With B3LYP, we obtain for MgS2 in R-3m, #166 a theoretical VBM–CBM gap of 2.5 eV. Calculations on Ba in Im-3m, #229 with WC yield a volume per atom of 58 A^3/atom. In the lab, it shows a volume of 62.50 Å³/atom (5 K, diffraction). With DFT (PBE), we obtain for spinel Co2CuS4 a ΔEf of -0.4 eV atom⁻¹. With DFT (PBE), we obtain for alpha-Ti in P63/mmc, #194 a ρλ perpendicular to the c-axis of 12.75 10⁻¹⁶ Ω m², a ρλ along the c-axis of 10.23 10⁻¹⁶ Ω m², a VRH Poisson's ratio of 0.321, a longitudinal wave velocity of the polycrystalline aggregate of 6.121 km s⁻¹, a transverse acoustic velocity vT in polycrystalline form of 3.145 km s⁻¹ and an elastic Debye temperature θD of 405.1 K. Experiment gives it a Poisson's ratio of 0.35 (298 K), a longitudinal speed of sound of 6100 m/s (typical value), a transverse speed of sound of 3.125 km/s (polycrystal, 295 K) and a Debye temperature of 425 K (hcp, calorimetric, low-temperature limit, critically evaluated). Calculations on ordered SnS0.5Se1.5 in P-3m1, #164 (ε_[1-100] = -2%, uniaxial) with MACE-MPA-0+D3(BJ) (machine-learned potential) yield a volume per atom of 25 A^3/atom. Calculations on MgSiSb2 in R3m with DFT-LDA yield a density of states N(E) averaged over approximately EF ± 0.2 eV of 0.355 states/eV per atom and a ⟨vF⟩ of 3.747 10⁵ m/s. With DFT (PBE), we obtain for LaIn2Sn in P4/mmm a ΔEf of -0.5 eV atom⁻¹. Calculations on Sc2O3 in R3m, #160 with DFT (PBEsol) yield a volume per atom of 12 A^3/atom. As measured, Sc2O3 (Ia-3) has a volume of 11.80 Å³/atom (diffraction). Calculations on Zr2CS MAX phase ((11-20) in-plane biaxial strain of -1.2%) with DFT (r2SCAN) yield an out-of-plane strain normal to (11-20) of 0.791 %. With DFT (PBE), we obtain for FeVTa in Amm2, #38 a net magnetization of 0.2 μ_B/atom. With DFT (PBE), we obtain for TiN in P63/mmc, #194 (remark: doubtful) a ⟨vF⟩ of 3.583 10⁵ m/s. With DFT (PBE), we obtain for wurtzite BeO (+1% (0001) biaxial strain, out-of-plane dimension fixed) a strain energy per atom of 4.228 meV/atom and an average in-plane stress (tensile positive) of 6.692 GPa. With LDA (VWN), we obtain for a freestanding sheet of GaS (uniaxial strain εyy = +6%, y in-plane and ⊥ shortest lattice vector) a theoretical minimum direct band gap of 1.688 eV. Calculations on a freestanding sheet of ordered SnSe0.5S0.5 (lattice fixed to that of Ge2SeS) with DFT (PBE) yield a theoretical VBM–CBM gap of 1.1 eV. With DFT (r2SCAN), we obtain for ordered Zr0.75Ti0.25Se2 in Amm2, #38 a ΔEf of -1.4 eV atom⁻¹. With PET-OMat-S (machine-learned potential), we obtain for Fe2CoNi in P4/mmm (+2% biaxial strain in the (001) plane) a volume per atom of 12 A^3/atom. With PBE+D3(BJ), we obtain for GaInCu2S4 in I-4, #82 a theoretical VBM–CBM gap of 0.4 eV. With DFT (r2SCAN), we obtain for HfWO5 in Pmn21 a ΔEf of -2.8 eV atom⁻¹. Calculations on Te4Se5 in P1, #1 with DFT (PBEsol) yield a volume per atom of 28 A^3/atom. With DFT (PBEsol), we obtain for a sheet of HfZrSe4 (on the lattice of HfZrS4) a density of states N(E) averaged over approximately EF ± 0.2 eV of 0.131 states/eV per atom. With SevenNet-l3i5 (machine-learned potential), we obtain for HfRu2CaO6 in R32, #155 a volume per atom of 11 A^3/atom. Calculations on GaInAsSb in R3m, #160 (ε_[11-20] = +0.75%, uniaxial) with DFT-LDA yield a volume per atom of 28 A^3/atom. With DFT-LDA, we obtain for WSnO5 in Pmm2, #25 (P = 8 GPa) a density of states N(E) averaged over approximately EF ± 0.4 eV of 0.135 states/eV per atom. With DFT (PBEsol), we obtain for ZrHfCd2O6 in P4/mmm, #123 (P = 10 GPa) a volume per atom of 13 A^3/atom.